Crystal & Space group & System & Method & Remark & Volume [A^3/atom] & experiment \\
\hline
SrMgAg$_{2}$In$_{2}$ & P$\bar{3}$m1 & biaxially strained by -0.5% in the (0001) plane & HSE12s & - & 25.2 & - \\
LaZnHfAs3 & P21/m & +2.4% uniaxial strain along [001] & r2SCAN & - & 23.1 & - \\
WMoSSe$_{2}$Te & P3m1 & - & rev-vdW-DF2 & - & 21.0 & - \\
LiZn$_{2}$ScO$_{4}$ & Aem2 & - & HSE06 & - & 12.2 & - \\
chalcopyrite copper aluminum disulfide & I$\bar{4}$2d & biaxially strained by +0.5% in the (001) plane & PBEsol & - & 18.1 & unstrained CuAlS2 (I-42d): volume 18.38 Å³/atom (diffraction) \\
La$_{2}$Ni$_{2}$SnSiAs$_{2}$ & P4mm & - & r²SCAN-L & - & 21.8 & - \\
CdClI & P-1 & - & rev-vdW-DF2 & - & 30.5 & - \\
BaCoC2O6 & R-3m & spins ferromagnetic & PBEsol & - & 11.9 & - \\
Hf$_{6}$FeGa$_{2}$ & P$\bar{6}$2m & at a pressure of 8 GPa & PBEsol & - & 17.7 & - \\
ordered Zr$_{0.5}$Ti$_{0.5}$Pd & P4/mmm & biaxially strained by -1.5% in the (001) plane & r2SCAN & - & 16.8 & - \\
RuCo2NiAl4 & P4/mmm & -2.4% biaxial strain in the (100) plane & r2SCAN & doubtful & 11.7 & - \\
lithium aluminum diselenide & No. 160 & - & PBEsol & - & 22.8 & - \\
PtLi$_{5}$ & C2/m & - & r2SCAN & - & 16.2 & - \\
ZnY2Cu2 & P4/mbm & - & PET-OMat-S (machine-learned potential) & - & 20.2 & - \\
VNi$_{6}$Si & P4/mmm & uniaxial strain ε = -0.8% along [100] & MACE-MPA-0 (machine-learned potential) & - & 11.0 & - \\
LiCu$_{2}$InTiSe$_{4}$ & P$\bar{4}$2m & - & r2SCAN & - & 25.5 & - \\
SrZn$_{3}$Ga & I4mm & - & GAM & - & 22.0 & - \\
Sc$_{5}$PtAu$_{4}$ & P4/mmm & - & PET-OMat-S (machine-learned potential) & - & 19.4 & - \\
Sc$_{2}$Nb$_{2}$Fe$_{2}$SiGe$_{3}$ & Cm & - & HSE06 & - & 15.7 & - \\
Ca$_{2}$CoOsO$_{6}$ & I4/m & - & MACE-MPA-0 (machine-learned potential) & - & 11.9 & - \\
Pb$_{3}$Sn$_{2}$S$_{2}$Te$_{3}$ & R3m & - & r2SCAN & - & 30.6 & - \\
rock-salt lanthanum nitride & Fm$\bar{3}$m & - & r2SCAN & - & 18.7 & volume 18.62 Å³/atom (diffraction) \\
C$_{5}$H$_{5}$Cl$_{3}$Hf & P2$_{1}$/m & at a pressure of 1.5 GPa & PET-OMat-S+D3(BJ) (machine-learned potential) & - & 13.3 & - \\
CaMg$_{2}$CdTe$_{3}$Se & Cmcm & - & PBEsol & - & 26.3 & - \\